Computed values

| crystal | symmetry | case | method | remark | result | measured |
|---|---|---|---|---|---|---|
| Hg₃ZnTe₄ | I4̄2m, tetragonal | (110) surface plane | r2SCAN+rVV10 | - | surface energy 0.3 J/m² | - |
| rhombohedral Ba₂BiSbO₆ | - | - | r2SCAN+rVV10 | - | V/N 16 A^3/atom | volume = 15.66 Å³/atom (diffraction) |
| NiPdSi2 | Pmc21 | - | r2SCAN meta-GGA | - | modulus of rigidity 77 GPa; tensile modulus 201 GPa | - |
| Na₃Pd | Fm3̄m, cubic | (111) surface plane | r2SCAN meta-GGA | - | surface energy 0.3 J/m² | - |
| InSe (indium monoselenide) | Pnnm, orthorhombic | - | HSE06 hybrid DFT | - | calculated band gap 1.2 eV | InSe (phase not stated): band gap = 1.26 eV |
| GaCrO₃ | P2₁/m, monoclinic | - | r2SCAN+U+rVV10 | - | bulk modulus K 152 GPa | - |
| RbAlS₃ | Cc, monoclinic | - | HSE06 hybrid DFT | - | V/N 29 A^3/atom | - |
| Pt₃Cu₂ | I4/mmm, tetragonal | non-spin-polarized | r2SCAN meta-GGA | - | crystal density 17.11 g/cm^3; cohesive energy 5.09 eV atom⁻¹; Fermi-level density of states 1.059 per eV per atom | - |
| vanadium dioxide(B) | C2/m, monoclinic | - | r2SCANh | the magnetic order is undecided | maximum local magnetic moment 0.86 Bohr magnetons; volume magnetization μ0M 0.34 T; energy by which FM order is favored over the best competing order 0.0 meV per magnetic atom | - |
| Mg2Ga5 | I4/mmm | - | r2SCAN meta-GGA | - | V/N 19 A^3/atom | - |
| Ti₈O₁₃ | R3̄, rhombohedral | element: Ti | r2SCAN, with a core hole | - | average Ti 2p3/2 binding energy (core-hole method) 455.71 eV; range of Ti 2p3/2 core-level binding energies across sites 0.85 eV | - |
| BaCd(SeO3)2 | Pnma | - | r2SCAN meta-GGA | - | magnetic moment 0.0 μB per atom | - |